{"formula": "Tl3AgNa2S6", "sg": "C2/m", "case": "+2.25% (001) biaxial strain", "xc": "PET-MAD-S 1.6 (machine-learned potential)", "ΔE vs. the undeformed cell [meV/atom]": 6.927, "average in-plane stress (tensile positive) [GPa]": 2.175}
{"formula": "GaAl6BN8", "sg": "P3m1", "case": "on the lattice of InAl6BN8", "xc": "PBEsol", "electron effective mass [m_e]": 0.30}
{"formula": "Mo2TaS3Se3", "sg": "Cm", "case": "+1% (001) biaxial strain", "xc": "LDA", "electronic density of states near the Fermi level (within about 0.2 eV) [states/eV per atom]": 0.352}
{"formula": "C4H6N2O4", "sg": "P-1", "case": "at 1 GPa", "xc": "rVV10", "atomic volume [Å3/atom]": 8.4, "expt.": "C4H6N2O4 (P-1) at ambient pressure: volume = 9.08 Å³/atom (150 K, diffraction)"}
{"formula": "Lu2WMo", "sg": "P4mm", "xc": "BEEF-vdW", "atomic volume [Å3/atom]": 21.8}
{"formula": "Au8Mo", "sg": "I4/mmm", "xc": "r2SCAN", "remark": "doubtful: it includes the strain energy of another functional's geometry", "formation enthalpy [eV atom⁻¹]": 0.21}
{"formula": "AlGaAs2", "sg": "C2/m", "case": "lattice parameters set to GaAlP2 values", "xc": "r2SCAN", "mean nearest-neighbour distance [Å]": 2.372, "⟨d⟩ from the As site to its 4 NNs [Å]": 2.374}
{"formula": "CoMo", "sg": "Pm-3m", "xc": "TPSS", "remark": "not the ground state", "calculated band-gap energy [eV]": 0.00}
{"formula": "PbSc2", "sg": "P4/nmm", "xc": "OFR2", "formation enthalpy [eV atom⁻¹]": -0.48}
{"formula": "CsRbK4Br6", "sg": "C2/m", "xc": "HSE06", "lattice constant a [Å]": 25.17, "cell parameter along the b axis [Å]": 4.825, "lattice constant c [Å]": 8.366, "density [g/cm^3]": 2.960, "mean nearest-neighbour distance [Å]": 3.373, "∠(a, c) of the conventional cell [deg]": 109.4}
{"formula": "Ag3FeF7", "sg": "Cmmm", "case": "+1.8% [100]/[001] shear strain", "xc": "r2SCAN", "reflectance at 589 nm [%]": 9.989, "RI at 589 nm": 1.359, "extinction coefficient k at 589 nm": 0.689, "RI at 193 nm": 1.637, "extinction coefficient k at 193 nm": 0.477}
{"formula": "HgNa", "sg": "Cmcm", "xc": "PET-OMAD-S (machine-learned potential)", "atomic volume [Å3/atom]": 24.6, "expt.": "volume = 25.26 Å³/atom (diffraction)"}
{"formula": "CuLa3", "sg": "P4/mmm", "xc": "PET-OMat-S (machine-learned potential)", "G_VRH [GPa]": 17.33, "VRH-averaged elastic modulus E [GPa]": 43.77, "energy difference ΔE with respect to the Pnma phase [meV/atom]": 8.30, "VRH Poisson's ratio": 0.263, "polycrystalline longitudinal elastic wave velocity vl [km/s]": 2.861, "polycrystalline transverse sound velocity [km/s]": 1.622}
{"formula": "NiIrHf", "sg": "Cmcm", "xc": "r2SCAN", "density [g/cm^3]": 15.24, "mean nearest-neighbour distance [Å]": 2.593, "lattice constant a [Å]": 4.179, "cell parameter along the b axis [Å]": 8.967, "lattice constant c [Å]": 4.993, "⟨d⟩ from the Ni site to its 12 NNs [Å]": 2.782}
{"formula": "C3H5P3O8", "sg": "Cmc21", "xc": "rVV10", "formation enthalpy [eV atom⁻¹]": -1.11}
{"formula": "Fe8S4TeSe3", "sg": "I4mm", "case": "under uniaxial strain of +3.6% in the [100] direction", "xc": "vdW-DF-cx", "electronic density of states near the Fermi level (within about 0.4 eV) [states/eV per atom]": 0.743}
{"formula": "Ni2PdCoMn2", "sg": "P4/mmm", "case": "at 4 GPa", "xc": "r2SCAN", "atomic volume [Å3/atom]": 12.4}
{"formula": "Hg3S2Te", "sg": "Cc", "case": "P1 site ordering", "xc": "PET-OMat-S (machine-learned potential)", "G_VRH [GPa]": 14.16, "VRH-averaged elastic modulus E [GPa]": 38.21, "maximum phonon frequency at Γ (simulation cell) [cm-1]": 242.8, "total-energy difference E − E(ordered Imm2) [meV/atom]": -2.181, "VRH Poisson's ratio": 0.350, "polycrystalline longitudinal elastic wave velocity vl [km/s]": 2.894}
{"formula": "C28H30O2S2", "sg": "P-1", "case": "at 3 GPa", "xc": "TASK", "electron effective mass [m_e]": 1.23}
{"formula": "Na2BeGeO4", "sg": "I-4", "xc": "SevenNet-0 (machine-learned potential)", "G_VRH [GPa]": 39.30, "VRH-averaged elastic modulus E [GPa]": 101.2, "C11 [GPa]": 162.4, "C12 [GPa]": 47.44, "C13 [GPa]": 64.70, "C33 [GPa]": 77.54}
{"formula": "HfZnCuLiS4", "sg": "P222", "case": "under uniaxial strain of +2% in the [010] direction, other dimensions fixed", "xc": "HSE06", "mean nearest-neighbour distance [Å]": 2.383, "minimum distance from Li to its nearest neighbors [Å]": 2.427, "longest Li–neighbour distance in the first coordination sphere [Å]": 2.427}
{"formula": "Ir4Cu5Al3", "sg": "P3m1", "xc": "r2SCAN", "formation enthalpy [eV atom⁻¹]": -0.26}
{"formula": "ScIrTiSi2", "sg": "C2/m", "xc": "PET-OMat-S (machine-learned potential)", "formation enthalpy [eV atom⁻¹]": -0.89}
{"formula": "SnC", "sg": "P-4m2", "xc": "MS2", "electronic density of states near the Fermi level (within about 0.2 eV) [states/eV per atom]": 0.344}
{"formula": "YbCs2BrCl3", "sg": "Cmme", "xc": "PBEsol", "bulk modulus [GPa]": 20}
{"formula": "ZrCdSi2O7", "sg": "C2", "xc": "MACE-MPA-0 (machine-learned potential)", "remark": "without LO-TO splitting", "ω_max(Γ) [cm-1]": 1014}
{"formula": "WC-type NbN", "sg": "P-6m2", "case": "+4.5% shear strain between [0001] and [11-20]", "xc": "PBEsol+DMFT", "largest screened d-shell local moment in the paramagnetic phase [Bohr magnetons]": 0.000, "largest instantaneous d-shell moment m_inst [Bohr magnetons]": 1.568, "mass enhancement m*/m": 1.076}
{"formula": "Rh5HfY4", "sg": "P4/mmm", "xc": "MACE-MPA-0 (machine-learned potential)", "formation enthalpy [eV atom⁻¹]": -0.86}
{"formula": "HfSbTe4", "sg": "C2/m", "xc": "vdW-DF", "electronic density of states near the Fermi level (within about 0.2 eV) [states/eV per atom]": 0.478}
{"formula": "BiAgSrBa", "sg": "F-43m", "xc": "HSE06", "lattice constant a [Å]": 8.268, "density [g/cm^3]": 6.366, "mean nearest-neighbour distance [Å]": 3.580}
{"formula": "RhCsS2", "sg": "R-3m", "xc": "PET-OMat-S (machine-learned potential)", "remark": "without LO-TO splitting", "ω_max(Γ) [cm-1]": 299}
{"formula": "ScSeS", "sg": "P-1", "xc": "LDA", "atomic volume [Å3/atom]": 19.7}